Relaxed structures from a DFT study of Pb on Ta's site in Ta3N5 (Cmcm)

They can include metastable forms and reference structures, such as a clean host or a free molecule. Learned potentials proposed many of the starting structures, and made any amorphous part.

A periodic cell (N50PbTa29, charge +2, atomic moments summing to 0.7 μB), relaxed in r2SCAN with forces of up to 0.37 eV/Å left:
80
Lattice="0 -10.2616 0 0 0 10.2984 -9.6807 -5.1308 0" pbc="T T T"
Ta -7.737 -11.66 0.64
Ta -3.866 -11.631 0.613
Ta -9.643 -6.484 0.61
Ta -5.769 -6.486 0.624
N -7.714 -7.108 0.737
Ta -1.913 -6.551 0.675
N -1.913 -1.986 0.735
N -9.665 -12.266 0.773
N -5.8 -12.242 0.755
N -3.853 -7.115 0.767
N -9.66 -14.94 1.207
N -7.687 -9.796 1.231
N -3.856 -9.784 1.214
N -5.817 -4.653 1.222
N -2.007 -4.674 1.233
N -9.667 -7.601 2.489
Ta -2.021 -3.129 2.517
N -3.879 -2.429 2.545
N -7.739 -12.723 2.584
Ta -7.655 -8.285 2.553
Ta -3.852 -8.271 2.595
N -5.776 -7.567 2.568
N -1.926 -7.608 2.574
Ta -5.825 -3.121 2.569
Ta -9.662 -13.449 2.713
N -7.733 -9.757 3.939
N -3.895 -9.787 3.92
N -5.692 -4.645 3.911
N -1.888 -4.616 3.902
N -9.594 -15.007 3.951
Ta -0.009 -1.504 4.192
N -7.721 -7.073 4.34
N -0.015 -7.033 4.311
N -5.795 -12.238 4.369
N -3.841 -7.124 4.433
N -1.961 -2.008 4.35
Ta -7.794 -11.646 4.542
Ta -3.89 -11.629 4.523
Ta -5.774 -6.475 4.507
Ta -1.891 -6.412 4.461
Ta -7.804 -8.852 5.749
Ta -5.726 -3.726 5.75
Ta -4.061 -8.907 5.771
Ta -1.903 -3.707 5.785
N -7.615 -13.307 5.896
N -1.521 -9.602 5.869
N -1.885 -8.473 5.929
N -5.871 -8.292 5.904
N -9.679 -8.031 5.909
N -3.815 -3.153 5.92
N -1.879 -5.636 6.321
N -4.021 -10.763 6.373
N -7.851 -10.693 6.379
N -5.91 -5.599 6.354
Pb -8.807 -4.734 6.35
N -3.797 -7.819 7.62
N -5.78 -12.946 7.742
Ta -3.874 -12.266 7.742
Ta -7.735 -12.209 7.725
Ta -5.76 -7.126 7.747
N -1.928 -2.731 7.746
N -9.65 -12.898 7.804
N -7.704 -7.826 7.753
Ta -1.827 -7.038 7.804
Ta -9.66 -7.275 7.932
N -0.028 -0.49 9.007
N -7.675 -10.741 9.095
N -3.808 -10.744 9.071
N -5.762 -5.614 9.065
N -1.857 -5.607 9.102
N -7.726 -13.426 9.541
N -9.649 -8.364 9.547
N -5.746 -8.292 9.511
N -1.923 -8.271 9.556
N -3.866 -3.172 9.552
Ta -9.668 -13.967 9.715
Ta -7.649 -8.905 9.691
Ta -3.826 -8.895 9.688
Ta -5.811 -3.752 9.673
Ta -1.983 -3.765 9.719

A periodic cell (N50PbTa29, charge -3), relaxed in r2SCAN with forces of up to 0.28 eV/Å left:
80
Lattice="0 -10.2616 0 0 0 10.2984 -9.6807 -5.1308 0" pbc="T T T"
Ta -7.728 -11.643 0.629
Ta -3.857 -11.625 0.643
Ta -9.673 -6.493 0.591
Ta -5.803 -6.495 0.645
Ta -1.927 -6.509 0.633
N -9.675 -12.214 0.753
N -5.797 -12.226 0.775
N -7.744 -7.078 0.768
N -3.87 -7.09 0.77
N -1.929 -1.947 0.768
N -9.68 -14.889 1.144
N -3.897 -9.775 1.245
N -1.954 -4.667 1.248
N -5.771 -4.645 1.244
N -7.728 -9.803 1.251
N -9.679 -7.66 2.503
N -5.814 -7.567 2.549
N -7.725 -12.712 2.576
Ta -7.738 -8.286 2.574
Ta -3.894 -8.239 2.572
Ta -0.007 -8.245 2.597
N -1.948 -7.579 2.574
Ta -1.955 -3.153 2.577
Ta -5.803 -3.107 2.585
N -3.859 -2.419 2.559
N -9.678 -15.009 3.713
N -7.692 -9.794 3.927
N -3.874 -9.761 3.939
N -1.975 -4.66 3.926
N -5.796 -4.635 3.937
N -5.761 -12.209 4.35
N -9.676 -12.131 4.309
N -7.736 -7.132 4.347
N -3.914 -7.064 4.339
Ta -9.671 -6.507 4.361
N -1.93 -1.996 4.365
Ta -7.735 -11.668 4.565
Ta -3.842 -11.615 4.552
Ta -5.826 -6.485 4.56
Ta -1.94 -6.535 4.567
Ta -7.755 -8.91 5.744
Ta -1.916 -3.777 5.745
Ta -3.901 -8.848 5.772
Ta -5.769 -3.722 5.776
N -5.811 -8.234 5.927
N -3.857 -3.105 5.926
Pb -9.68 -14.195 5.99
N -7.586 -13.274 5.954
N -9.674 -8.628 5.989
N -2.091 -8.139 5.954
N -9.603 -6.081 6.244
N -7.602 -10.719 6.395
N -3.829 -10.719 6.39
N -5.845 -5.592 6.392
N -2.065 -5.587 6.391
Ta -3.841 -12.26 7.742
Ta -7.692 -12.22 7.73
Ta -9.665 -7.228 7.726
Ta -5.82 -7.139 7.747
Ta -1.95 -7.09 7.738
N -5.737 -12.964 7.795
N -7.725 -7.891 7.774
N -3.928 -7.823 7.807
N -1.938 -2.745 7.766
N -9.669 -12.63 7.936
N -9.676 -5.615 9.009
N -7.639 -10.722 9.111
N -3.864 -10.728 9.085
N -5.808 -5.602 9.086
N -2.015 -5.592 9.108
N -7.716 -13.431 9.555
Ta 0 -8.867 9.64
N -9.677 -8.34 9.629
N -5.814 -8.27 9.597
N -1.949 -8.302 9.551
N -3.857 -3.131 9.593
Ta -7.741 -8.884 9.698
Ta -3.887 -8.875 9.678
Ta -1.946 -3.752 9.695
Ta -5.796 -3.75 9.68

A periodic cell (N50PbTa29, charge -2, atomic moments summing to 0.8 μB), relaxed in r2SCAN with forces of up to 0.22 eV/Å left:
80
Lattice="0 -10.2616 0 0 0 10.2984 -9.6807 -5.1308 0" pbc="T T T"
Ta -7.734 -11.637 0.625
Ta -3.864 -11.626 0.629
Ta -9.677 -6.488 0.584
Ta -5.807 -6.495 0.631
Ta -1.932 -6.507 0.629
N 0.001 -7.087 0.74
N -5.802 -12.224 0.762
N -7.748 -7.084 0.76
N -3.876 -7.093 0.76
N -1.933 -1.954 0.761
N -7.735 -9.793 1.239
N -3.896 -9.775 1.232
N -0.002 -9.765 1.16
N -1.953 -4.661 1.238
N -5.787 -4.644 1.232
N -0.002 -2.506 2.524
N -7.734 -12.702 2.562
Ta -7.746 -8.269 2.569
Ta -3.894 -8.238 2.568
Ta -0.012 -8.247 2.576
N -5.815 -7.559 2.551
N -1.949 -7.574 2.561
Ta -5.812 -3.106 2.576
Ta -1.957 -3.138 2.571
N -3.87 -2.42 2.555
N 0.001 -9.864 3.736
N -7.699 -9.785 3.92
N -3.879 -9.768 3.927
N -1.975 -4.654 3.919
N -5.798 -4.639 3.927
N -3.901 -7.078 4.346
N 0 -7.009 4.302
N -5.782 -12.215 4.353
N -7.74 -7.116 4.352
Ta -9.678 -6.506 4.395
N -1.941 -1.987 4.359
Ta -7.744 -11.651 4.543
Ta -3.856 -11.623 4.535
Ta -5.821 -6.492 4.541
Ta -1.936 -6.52 4.544
Ta -7.748 -8.904 5.746
Ta -1.929 -3.772 5.748
Ta -3.893 -8.87 5.761
Ta -5.783 -3.739 5.764
N -7.63 -13.312 5.938
Pb -0.001 -9.006 5.92
N -9.677 -8.487 5.934
N -5.809 -8.25 5.915
N -2.05 -8.182 5.938
N -3.865 -3.121 5.912
N -9.666 -5.943 6.293
N -7.661 -10.725 6.382
N -3.837 -10.729 6.378
N -5.84 -5.598 6.38
N -2.017 -5.595 6.379
Ta -3.849 -12.268 7.729
Ta -7.697 -12.234 7.735
Ta -9.674 -7.223 7.716
Ta -5.816 -7.143 7.733
Ta -1.956 -7.104 7.743
N -1.941 -2.751 7.748
N -5.758 -12.951 7.768
N -7.733 -7.885 7.751
N -3.915 -7.821 7.776
N -9.677 -12.743 7.875
N -9.678 -5.615 9.017
N -7.683 -10.727 9.093
N -3.864 -10.733 9.074
N -5.811 -5.605 9.074
N -1.991 -5.598 9.091
N -7.723 -13.428 9.546
N -1.952 -8.299 9.546
Ta -0.002 -8.874 9.643
N -5.816 -8.275 9.573
N -0.001 -3.191 9.597
N -3.864 -3.14 9.572
Ta -7.744 -8.883 9.69
Ta -3.888 -8.882 9.675
Ta -5.802 -3.755 9.678
Ta -1.95 -3.754 9.691

A periodic cell (N100PbTa59, charge -1), relaxed in r2SCAN with forces of up to 0.10 eV/Å left:
160
Lattice="5.8084 -5.1308 10.2984 5.8084 -5.1308 -10.2984 13.553 5.1308 0" pbc="T T T"
Ta 15.492 -1.368 -9.688
N 13.551 -1.965 -9.549
N 5.806 -4.651 -9.118
Ta 9.675 -3.108 -7.724
Ta 13.544 -3.109 -7.731
N 11.617 -2.423 -7.736
N 15.481 -2.433 -7.743
N 5.806 -4.725 -6.514
N 9.679 -4.649 -6.381
N 13.542 -4.644 -6.383
N 15.486 0.479 -6.385
N 9.687 -1.964 -5.929
N 13.556 -1.967 -5.92
N 17.415 -2.003 -5.94
N 21.306 -2.002 -5.943
Ta 19.36 -1.41 -5.875
Ta 9.673 -6.504 -5.776
Ta 7.733 -1.363 -5.779
Ta 11.615 -1.368 -5.776
Ta 15.494 -1.374 -5.778
Ta 17.426 -3.778 -4.55
Ta 9.689 -3.762 -4.541
Ta 13.554 -3.758 -4.541
Ta 15.484 1.366 -4.547
Pb 5.808 -3.834 -4.418
N 11.622 -3.153 -4.396
N 15.486 -3.159 -4.402
N 19.363 -3.249 -4.414
N 3.801 -3.082 -4.375
N 7.815 -3.082 -4.375
N 13.55 1.975 -4.4
N 19.362 -0.722 -3.965
N 9.649 -5.617 -3.933
N 13.549 -5.609 -3.932
N 7.777 -0.461 -3.926
N 11.626 -0.481 -3.933
N 15.522 -0.488 -3.935
N 11.612 -7.826 -2.59
Ta 9.676 -7.156 -2.586
Ta 13.552 -7.145 -2.584
N 17.42 -2.755 -2.579
N 21.306 -2.753 -2.58
N 9.702 -2.691 -2.566
N 13.563 -2.705 -2.582
Ta 19.365 -2.077 -2.588
Ta 11.629 -2.016 -2.582
Ta 15.501 -2.03 -2.589
N 11.614 2.418 -2.582
N 15.471 2.436 -2.567
Ta 13.55 3.114 -2.588
N 5.809 -2.563 -2.46
Ta 3.846 -1.973 -2.548
Ta 7.779 -1.973 -2.548
N 19.364 -0.484 -1.256
N 9.675 -5.616 -1.238
N 13.553 -5.613 -1.235
N 17.425 -5.62 -1.234
N 21.304 -5.618 -1.235
N 3.839 -0.462 -1.217
N 7.777 -0.461 -1.216
N 11.624 -0.486 -1.239
N 15.496 -0.49 -1.244
N 9.682 -8.289 -0.767
N 13.549 -8.284 -0.771
N 3.86 -3.16 -0.756
N 7.758 -3.159 -0.755
N 11.624 -3.162 -0.765
N 15.489 -3.161 -0.764
N 9.681 1.971 -0.767
N 13.546 1.963 -0.769
N 19.363 -3.182 -0.73
Ta 11.613 -8.893 -0.632
Ta 5.809 -3.753 -0.647
Ta 9.686 -3.767 -0.627
Ta 13.556 -3.764 -0.626
Ta 17.426 -3.769 -0.626
Ta 21.3 -3.767 -0.624
Ta 7.746 1.389 -0.615
Ta 11.615 1.364 -0.632
Ta 15.485 1.361 -0.636
Ta 9.683 -6.504 0.613
Ta 13.542 -6.501 0.616
Ta 17.421 -6.499 0.613
Ta 3.869 -1.362 0.621
Ta 7.747 -1.364 0.621
Ta 11.617 -1.377 0.605
Ta 15.491 -1.378 0.602
Ta 19.363 -1.363 0.598
Ta 13.552 3.759 0.589
N 11.615 -7.101 0.743
N 5.809 -1.96 0.745
N 17.426 -1.972 0.748
N 21.297 -1.97 0.749
N 11.616 3.157 0.749
N 15.485 -7.1 0.753
N 9.683 -1.968 0.753
N 13.554 -1.969 0.752
N 15.486 3.161 0.751
N 9.687 -4.65 1.217
N 17.414 -4.653 1.224
N 21.306 -4.654 1.223
N 5.808 -4.645 1.213
N 13.55 -4.649 1.217
N 3.873 0.488 1.227
N 7.736 0.49 1.225
N 11.6 0.474 1.209
N 15.491 0.473 1.207
N 13.55 2.645 2.535
Ta 11.611 -8.262 2.578
N 9.674 -7.562 2.56
N 13.556 -7.56 2.562
Ta 5.807 -3.116 2.554
Ta 9.676 -3.113 2.566
Ta 13.551 -3.112 2.568
Ta 17.425 -3.112 2.562
Ta 21.294 -3.111 2.566
N 3.876 -2.433 2.553
N 7.742 -2.424 2.562
N 11.615 -2.436 2.563
N 15.49 -2.433 2.561
N 19.357 -2.426 2.556
Ta 11.597 1.999 2.554
Ta 15.497 1.998 2.551
N 5.81 -4.645 3.91
N 9.665 -4.634 3.914
N 13.562 -4.634 3.914
N 17.427 -4.648 3.914
N 11.595 0.464 3.904
N 15.514 0.464 3.903
N 11.614 -7.021 4.314
N 5.802 -1.965 4.372
N 9.672 -1.959 4.372
N 13.553 -1.959 4.374
N 17.429 -1.976 4.374
N 21.289 -1.968 4.365
Ta 9.686 -6.494 4.519
Ta 7.736 -1.365 4.522
Ta 11.611 -1.379 4.519
Ta 15.494 -1.379 4.518
Ta 19.364 -1.367 4.516
Ta 15.492 1.353 5.748
Ta 5.807 -3.76 5.752
Ta 9.673 -3.758 5.754
Ta 13.557 -3.76 5.754
Ta 17.427 -3.761 5.755
N 3.877 -3.156 5.896
N 11.614 -3.168 5.902
N 15.492 -3.163 5.9
N 7.739 -3.149 5.899
N 9.643 -5.591 6.371
N 11.6 -0.495 6.362
N 15.512 -0.495 6.361
N 19.359 -0.48 6.359
N 9.676 -2.694 7.718
N 13.554 -2.694 7.719
Ta 11.616 -2.022 7.711
Ta 15.493 -2.021 7.713
N 19.358 -0.486 9.047
N 11.613 -3.162 9.53
Ta 9.674 -3.742 9.686

A periodic cell (N100PbTa59, charge +1), relaxed in r2SCAN with forces of up to 0.32 eV/Å left:
160
Lattice="5.8084 -5.1308 10.2984 5.8084 -5.1308 -10.2984 13.553 5.1308 0" pbc="T T T"
Ta 15.481 -1.358 -9.688
N 13.546 -1.958 -9.541
N 5.788 -4.656 -9.091
N 15.454 -2.458 -7.753
Ta 9.661 -3.103 -7.687
Ta 13.513 -3.13 -7.733
N 11.599 -2.431 -7.735
N 5.767 -4.744 -6.393
N 13.568 -4.662 -6.364
N 9.73 -4.638 -6.36
N 15.637 0.464 -6.334
Ta 19.322 -1.501 -6.107
N 13.516 -2.006 -5.952
N 17.378 -1.983 -5.964
N 21.307 -1.933 -5.951
N 9.683 -1.946 -5.916
Ta 11.601 -1.357 -5.762
Ta 15.419 -1.4 -5.776
Ta 9.681 -6.475 -5.742
Ta 7.682 -1.387 -5.747
Ta 13.573 -3.756 -4.507
Ta 9.722 -3.716 -4.517
Ta 17.436 -3.739 -4.533
Ta 15.362 1.278 -4.47
N 11.651 -3.137 -4.385
N 15.521 -3.146 -4.411
N 7.849 -3.039 -4.378
N 19.331 -2.889 -4.409
N 13.509 1.971 -4.366
Pb 6.263 -4.492 -4.057
N 14.969 -0.547 -3.997
N 9.606 -5.588 -3.916
N 13.571 -5.611 -3.906
N 11.589 -0.468 -3.922
N 7.752 -0.441 -3.91
N 17.342 0.502 -3.735
N 17.464 -0.61 -3.247
N 15.596 2.452 -2.68
N 11.598 -7.804 -2.579
Ta 9.649 -7.133 -2.564
Ta 13.541 -7.146 -2.56
N 13.59 -2.724 -2.565
N 21.239 -2.652 -2.554
Ta 7.769 -1.953 -2.573
Ta 11.661 -2.001 -2.571
Ta 15.565 -1.975 -2.587
N 11.618 2.495 -2.561
Ta 13.577 3.128 -2.586
N 17.413 -2.989 -2.529
N 9.723 -2.673 -2.546
N 5.806 -2.575 -2.489
Ta 19.253 -2.041 -2.453
Ta 3.943 -1.853 -2.433
N 9.688 -5.598 -1.225
N 13.548 -5.615 -1.208
N 17.387 -5.633 -1.196
N 21.3 -5.581 -1.213
N 11.673 -0.463 -1.236
N 15.551 -0.473 -1.228
N 19.368 -0.455 -1.221
N 3.89 -0.443 -1.173
N 7.781 -0.45 -1.21
N 9.666 -8.277 -0.765
N 13.539 -8.281 -0.753
N 7.761 -3.148 -0.759
N 9.687 1.989 -0.77
N 13.592 1.979 -0.805
N 3.878 -3.144 -0.711
N 11.64 -3.142 -0.746
N 15.494 -3.125 -0.737
N 19.339 -3.141 -0.74
Ta 11.612 -8.863 -0.589
Ta 13.564 -3.755 -0.627
Ta 17.387 -3.785 -0.585
Ta 5.825 -3.708 -0.581
Ta 9.697 -3.741 -0.63
Ta 21.3 -3.735 -0.591
Ta 7.744 1.402 -0.618
Ta 11.627 1.393 -0.647
Ta 15.524 1.372 -0.615
Ta 9.688 -6.481 0.618
Ta 13.514 -6.484 0.647
Ta 7.759 -1.35 0.614
Ta 11.644 -1.367 0.603
Ta 15.505 -1.385 0.628
Ta 13.552 3.784 0.553
Ta 17.416 -6.495 0.655
Ta 3.876 -1.362 0.696
Ta 19.378 -1.355 0.666
N 11.619 3.173 0.747
N 11.602 -7.102 0.776
N 15.465 -7.11 0.77
N 5.824 -1.961 0.776
N 13.573 -1.952 0.771
N 17.445 -1.978 0.795
N 21.299 -1.965 0.778
N 9.695 -1.949 0.752
N 15.492 3.178 0.776
N 5.828 -4.636 1.246
N 9.693 -4.626 1.227
N 13.553 -4.635 1.236
N 21.267 -4.643 1.245
N 7.723 0.487 1.225
N 11.591 0.488 1.194
N 15.52 0.488 1.212
N 17.417 -4.662 1.281
N 3.852 0.49 1.255
Ta 9.698 -3.072 2.549
Ta 11.524 1.975 2.538
N 13.546 2.637 2.507
N 9.671 -7.563 2.557
N 13.531 -7.581 2.603
Ta 5.854 -3.112 2.601
Ta 13.556 -3.108 2.592
Ta 17.431 -3.092 2.608
Ta 21.329 -3.144 2.622
N 3.899 -2.444 2.574
N 7.76 -2.405 2.585
N 11.627 -2.409 2.574
N 15.499 -2.407 2.594
N 19.395 -2.413 2.611
Ta 15.555 1.991 2.555
Ta 11.606 -8.303 2.684
N 5.869 -4.648 3.939
N 9.673 -4.599 3.9
N 13.541 -4.629 3.938
N 17.423 -4.624 3.947
N 11.593 0.471 3.906
N 15.479 0.522 3.94
N 11.573 -7.062 4.365
Ta 9.711 -6.41 4.383
N 5.809 -1.968 4.413
N 9.687 -2.02 4.434
N 13.555 -1.94 4.395
N 17.44 -1.922 4.409
N 21.367 -2.052 4.497
Ta 11.624 -1.355 4.547
Ta 19.399 -1.37 4.543
Ta 7.753 -1.364 4.552
Ta 15.488 -1.331 4.553
Ta 9.681 -3.763 5.813
Ta 5.805 -3.748 5.79
Ta 13.549 -3.743 5.758
Ta 17.39 -3.75 5.785
Ta 15.455 1.443 5.786
N 3.839 -3.153 5.925
N 7.74 -3.177 5.935
N 11.611 -3.178 5.927
N 15.483 -3.106 5.925
N 9.703 -5.724 6.291
N 11.667 -0.473 6.375
N 19.366 -0.475 6.377
N 15.418 -0.417 6.387
N 9.674 -2.725 7.734
N 13.546 -2.663 7.742
Ta 11.62 -2.004 7.737
Ta 15.481 -1.973 7.73
N 19.387 -0.459 9.049
N 11.609 -3.165 9.549
Ta 9.675 -3.686 9.743

A periodic cell (N100PbTa59, charge +3), relaxed in r2SCAN with forces of up to 0.15 eV/Å left:
160
Lattice="5.8084 -5.1308 10.2984 5.8084 -5.1308 -10.2984 13.553 5.1308 0" pbc="T T T"
Ta 15.482 -1.369 -9.693
N 13.546 -1.953 -9.55
N 5.77 -4.666 -9.089
N 15.457 -2.449 -7.756
Ta 9.682 -3.104 -7.702
Ta 13.522 -3.121 -7.734
N 11.614 -2.399 -7.737
N 5.922 -4.764 -6.365
N 13.567 -4.65 -6.376
N 9.81 -4.635 -6.376
N 15.456 0.482 -6.37
Ta 19.323 -1.511 -6.115
N 17.379 -1.954 -5.972
N 21.314 -1.935 -5.954
N 9.689 -1.958 -5.912
N 13.543 -1.974 -5.926
Ta 9.7 -6.485 -5.791
Ta 7.68 -1.376 -5.768
Ta 15.452 -1.364 -5.774
Ta 11.616 -1.341 -5.785
Ta 9.776 -3.675 -4.559
Ta 13.581 -3.759 -4.534
Ta 17.437 -3.709 -4.542
Ta 15.22 1.392 -4.511
N 15.508 -3.156 -4.393
N 11.665 -3.12 -4.388
N 7.856 -3.044 -4.388
N 19.352 -2.892 -4.392
N 13.446 1.933 -4.405
N 17.882 0.423 -4.321
N 4.135 -3.597 -4.229
Pb 6.99 -4.927 -3.985
N 9.448 -5.568 -3.943
N 13.558 -5.61 -3.922
N 11.56 -0.463 -3.936
N 15.372 -0.491 -3.93
N 7.731 -0.447 -3.932
N 15.548 2.437 -2.716
N 11.608 -7.811 -2.591
Ta 9.684 -7.145 -2.551
Ta 13.548 -7.134 -2.571
N 9.715 -2.669 -2.561
N 13.562 -2.719 -2.57
N 17.401 -2.703 -2.551
Ta 11.624 -1.99 -2.564
Ta 15.46 -2.012 -2.57
Ta 7.731 -1.944 -2.579
N 11.608 2.492 -2.592
Ta 13.541 3.163 -2.561
N 21.301 -2.714 -2.549
N 5.79 -2.534 -2.464
Ta 3.931 -1.832 -2.461
Ta 19.33 -2.148 -2.358
N 19.304 -0.48 -1.312
N 9.703 -5.607 -1.237
N 13.534 -5.616 -1.21
N 17.368 -5.595 -1.218
N 21.318 -5.589 -1.223
N 11.662 -0.459 -1.243
N 15.514 -0.478 -1.235
N 3.897 -0.428 -1.191
N 7.768 -0.443 -1.223
N 9.699 -8.273 -0.761
N 13.547 -8.273 -0.755
N 7.748 -3.167 -0.79
N 3.849 -3.137 -0.75
N 11.624 -3.136 -0.751
N 9.679 1.991 -0.785
N 13.575 1.987 -0.813
Ta 5.801 -3.703 -0.655
N 19.358 -3.212 -0.733
N 15.468 -3.147 -0.734
Ta 11.614 1.394 -0.655
Ta 11.634 -8.861 -0.567
Ta 13.535 -3.767 -0.61
Ta 17.354 -3.777 -0.58
Ta 21.358 -3.76 -0.582
Ta 9.686 -3.744 -0.643
Ta 7.738 1.41 -0.628
Ta 15.507 1.365 -0.64
Ta 9.696 -6.48 0.628
Ta 13.514 -6.49 0.645
Ta 17.42 -6.491 0.635
Ta 11.628 -1.367 0.598
Ta 15.488 -1.375 0.618
Ta 7.746 -1.34 0.599
Ta 13.549 3.773 0.559
N 5.81 -1.976 0.73
N 9.678 -1.951 0.731
Ta 3.867 -1.354 0.667
Ta 19.373 -1.35 0.671
N 11.615 3.163 0.738
N 11.609 -7.107 0.793
N 15.473 -7.102 0.77
N 13.557 -1.951 0.766
N 17.435 -1.955 0.766
N 21.3 -1.961 0.753
N 15.488 3.183 0.76
N 21.318 -4.651 1.237
N 5.829 -4.635 1.193
N 9.684 -4.624 1.215
N 13.532 -4.637 1.235
N 17.412 -4.636 1.245
N 3.852 0.495 1.241
N 7.71 0.496 1.218
N 11.574 0.49 1.189
N 15.509 0.496 1.197
Ta 9.688 -3.066 2.531
Ta 11.519 1.973 2.518
Ta 15.551 1.994 2.531
N 13.545 2.636 2.493
N 9.666 -7.592 2.565
N 13.548 -7.592 2.603
Ta 5.853 -3.106 2.556
Ta 13.538 -3.097 2.582
Ta 17.409 -3.075 2.583
Ta 21.315 -3.138 2.595
N 3.897 -2.425 2.56
N 7.748 -2.396 2.563
N 11.612 -2.388 2.565
N 15.484 -2.404 2.581
N 19.379 -2.378 2.574
Ta 11.638 -8.319 2.708
N 5.857 -4.635 3.902
N 9.678 -4.597 3.881
N 13.521 -4.628 3.925
N 17.39 -4.616 3.919
N 11.589 0.502 3.923
N 15.487 0.527 3.922
N 11.573 -7.05 4.335
Ta 9.708 -6.399 4.377
N 5.812 -1.977 4.389
N 9.679 -2.004 4.411
N 13.537 -1.935 4.379
N 17.42 -1.92 4.387
N 21.341 -2.041 4.495
Ta 7.753 -1.362 4.536
Ta 11.613 -1.342 4.54
Ta 15.468 -1.322 4.531
Ta 19.36 -1.331 4.498
Ta 13.52 -3.741 5.748
Ta 17.309 -3.762 5.759
Ta 5.807 -3.741 5.776
Ta 9.671 -3.749 5.796
Ta 15.475 1.438 5.768
N 7.741 -3.166 5.916
N 3.86 -3.125 5.9
N 11.598 -3.136 5.917
N 15.443 -3.105 5.906
N 9.68 -5.696 6.275
N 19.337 -0.482 6.34
N 11.674 -0.434 6.376
N 15.422 -0.42 6.37
N 9.672 -2.711 7.721
N 13.535 -2.657 7.729
Ta 11.615 -1.982 7.72
Ta 15.466 -1.965 7.718
N 19.394 -0.454 9.041
N 11.608 -3.124 9.539
Ta 9.68 -3.677 9.732
